formula  space group  system  method  remark  theoretical min. direct gap [eV]  experiment
tetragonal thallium monoselenide  -  at the r2SCAN+rVV10 geometry  LC-ωPBE  -  5.07  smallest direct gap 1.05 eV (along c, polarised optical measurement)
gallium mononitride  -  at the r²SCAN equilibrium geometry  LC-ωPBE  -  8.49  band gap 3.4 eV (bulk)
Ba2GdInSe5  Cmc21  -  DFT (PBEsol)  -  1.03  band gap 2.24 eV (diffuse reflectance)
Ba2SmInTe5  Cmc21  -  HSEsol  4f levels left out  1.32  -
Ba2B10O17  P-1  -  HSE06+D3  -  7.85  -
beta-MgMoO4  C2/m  -  PBE0  -  6.21  optical gap 4.97 eV (the energy at which the edge's Urbach tails converge, from 100 to 500 K, by optical absorption, on a single crystal)
dimorphite (tetraarsenic trisulfide)  -  -  r2SCAN+D4  -  2.19  -
Hg3Se2Br2  C2/m  -  rVV10  -  1.04  band gap 2.22 eV (direct)
lutetium lithium fluoride  I41/a  -  BLYP  -  7.46  band gap 10.4 eV (scheelite, single crystal)
beta-carborundum  -  -  PBE0  -  6.46  smallest direct gap 5.8 eV (3C, X5v-X1c critical point transition, assigned with band calculation, reflectivity)
zirconium trisulphide  P21/m  -  DFT (PBEsol)  -  1.07  smallest direct gap 2.57 eV (ZrSe3 type, single crystal, E perpendicular to b, optical absorption)
CsDyCdSe3  Cmcm  at the r2SCAN+rVV10 geometry  r2SCAN0  4f levels left out  4.10  band gap 2.51 eV (single crystal, (001) face)